DFT results

1. ordered Sr0.75Ca0.25Br2 [I4/mmm], under uniaxial strain of +3% in the [001] direction: r2SCAN+rVV10 cell volume per atom 32.9 Å³ per atom
2. NiS2 [Pnnm]: PET-OMat-S (machine-learned potential) cell volume per atom 15.1 Å³ per atom; vs experiment: NiS2 (Pa-3): volume 15.32 Å³/atom (295 K, diffraction)
3. AlBiCl6 [P312]: vdW-DF cell volume per atom 28.1 Å³ per atom; vs experiment: AlBiCl6 (P21/c): volume 29.79 Å³/atom (diffraction)
4. MnCrB2 [Amm2]: r2SCAN cell volume per atom 8.4 Å³ per atom
5. PbMg2CdTeSSe2 [P1]: PBEsol cell volume per atom 28.8 Å³ per atom
6. ordered Mg0.75Hg0.25O [P-6m2]: PBEsol cell volume per atom 13.0 Å³ per atom
7. LaAg4In2 [I4/mmm]: r2SCAN cell volume per atom 21.4 Å³ per atom
8. vacancy-ordered double perovskite Cs2SnBr6 [Fm-3m]: HSE06 cell volume per atom 38.4 Å³ per atom